First-principles data

Crystal & Space group & Case & observed & Theory & Remark & Result \\
\hline
monoclinic K₂BaCd₂O₄ & C2/m, #12 & - & - & DD-RSH-CAM & - & computed energy gap 4.24 eV \\
orthorhombic Cs₂Rb₂AuI₃ & Cmmm, #65 & - & - & rMS-RPBEl & - & average electron effective mass 0.94 m0 \\
tetragonal Ta₂Zr₂GeSi & P4mm, #99 & in the unit cell of Ta₂V₂GeSi & - & PET-MAD-S 1.6 (machine-learned potential) & - & frequency of the lowest Γ-point optical mode (negative values denote imaginary frequencies) 97.05 cm-1 \\
orthorhombic Re₂CoSn₃ & Cmmm, #65 & - & - & PBEsol & - & atomic volume 18.9 Å^3/atom \\
hexagonal Hf₃ZrMo₂N₆ & P6̄m2, #187 & - & - & PBEsol & - & computed energy gap 0.00 eV \\
orthorhombic BaLaAuS₂Se & Cmcm, #63 & - & - & PBEsol & - & hole effective mass (harmonic mean over directions) 0.547 m0 \\
orthorhombic ZnGeAs₂ & Pna2₁, #33 & - & ZnGeAs2 (I-42d): band gap = 1.15 eV & HSE06 & - & computed energy gap 1.06 eV \\
tetragonal SnNI & P4/nmm, #129 & in the unit cell of CeNI & - & HSE06+D3(BJ) & - & computed energy gap 0.00 eV \\
monoclinic C₂H₆Zn & P2₁/c, #14 & at 2 GPa & - & r2SCAN+D3(BJ) & - & atomic volume 8.1 Å^3/atom \\
tetragonal ZnIn₂SnP₄ & I4̄2m, #121 & - & - & r2SCAN & - & computed energy gap 1.08 eV \\
zinc-blende CuO & - & uniaxially strained by -2.4% along [110] & unstrained CuO (monoclinic (tenorite), C2/c): highest zone-centre phonon = 625 cm⁻¹ (powder, 300 K, Raman spectroscopy) & LDA & without LO-TO splitting & top zone-centre optical mode 394 cm-1 \\
monoclinic Cs₃RbTl₂In₂Te₄ & Pm, #6 & - & - & PBEsol & - & direction-averaged optical dielectric constant 7.442; static refractive index n(0) averaged over directions 2.728 \\